{"formula": "brannerite-type magnesium metavanadate", "case": "temperature: 600", "xc": "Boltzmann equation in r²SCAN", "orientationally averaged κ_lat at 600 K from r2SCAN [W/(m·K)]": 3.2, "lowest principal lattice thermal conductivity at 600 K from the phonon Boltzmann equation with r2SCAN force constants [W/(m·K)]": 2.21, "ratio of κ_L in the most conductive direction to that in the least conductive at 600 K (Boltzmann transport, r²SCAN)": 2.02, "mean fractional phonon linewidth at T = 600 K from r²SCAN Boltzmann transport calculations [%]": 7.3, "Wigner coherence term as a fraction of the total lattice thermal conductivity at 600 K (r2SCAN, Boltzmann transport) [%]": 25}
{"formula": "Lu2O2IBr", "sg": "Pmm2", "xc": "rev-vdW-DF2", "net magnetization [Bohr magnetons per atom]": 0.0}
{"formula": "tin dioxide", "sg": "P2/m", "xc": "DFT-LDA", "calculated band-gap energy [eV]": 1.5, "observed": "SnO2 (P42/mnm): band gap = 3.6 eV (bulk)"}
{"formula": "InAlSiS4", "sg": "I222", "xc": "r²SCAN with independent particles and HSE06's gap, at 589 nm", "optical birefringence at λ = 589 nm (provided ħω is below the direct bandgap)": 0.020, "refractive index n at 589 nm (below the direct band gap)": 2.36}
{"formula": "NiAs-type palladium monotelluride", "case": "compare: mixture", "xc": "GGA-PBE", "DFT-PBE atomic volume [Å³/atom]": 22.07, "GGA-PBE formation energy E_form [eV atom⁻¹]": -0.351, "observed": "volume = 21.17 Å³/atom (diffraction), formation enthalpy = -37.7 kJ/mol (kotulskite, 298.15 K)"}
{"formula": "rhombohedral CsGeCl3", "sg": "R3m", "case": "temperature: 300, carriers: holes, doping: 18", "xc": "phonons at Γ and the response to a field (r²SCAN+rVV10)", "DC dielectric constant specified in the AMSET settings": 11.0, "effective PO phonon energy ħω_PO [meV]": 22}
{"formula": "GeBr5Cl", "sg": "P1", "case": "element: Cl", "xc": "r²SCAN+rVV10", "electric field gradient V_zz at the Cl site [10²¹ V/m²]": 49.04, "EFG asymmetry parameter η at Cl": 0.02, "C_Q(³⁵Cl) [MHz]": 96.87, "ν_NQR(³⁵Cl) [MHz]": 48.44}
{"formula": "Mg2P2Se6", "sg": "R-3", "xc": "r²SCAN+rVV10", "net magnetization [Bohr magnetons per atom]": 0.0}
{"formula": "SrGeH", "sg": "Cmcm", "xc": "r²SCAN", "electron-phonon-coupling-weighted log-average phonon energy [meV]": 11.0, "London magnetic penetration depth of the defect-free crystal from r2SCAN [nm]": 68, "ξ_0 (clean limit, r2SCAN) [nm]": 369, "superconducting gap variation over the Fermi surface (r2SCAN) [%]": 55, "r2SCAN product λ⟨ω²⟩ of EPC constant and mean square phonon frequency [meV²]": 325}
{"formula": "SrPbO3", "sg": "Cmcm", "xc": "HSE", "calculated band-gap energy [eV]": 2.2, "observed": "SrPbO3 (Pnma): band gap = 1.76 eV (optical)"}
{"formula": "YbMg4S5", "sg": "I4/m", "xc": "r²SCAN", "calculated band-gap energy [eV]": 0.6}
{"formula": "ordered BiI0.75Br0.25", "sg": "Cmc2_1", "xc": "r²SCAN+rVV10", "m*_DOS,e [m_e]": 0.59, "electron effective mass in the lightest direction [m_e]": 0.14, "electron effective mass in the heaviest direction [m_e]": 2.90, "splitting between the lowest and next conduction bands at the conduction band minimum [eV]": 0.01, "hole density-of-states effective mass [m_e]": 1.44, "m_h* along the lightest direction [m_e]": 0.57}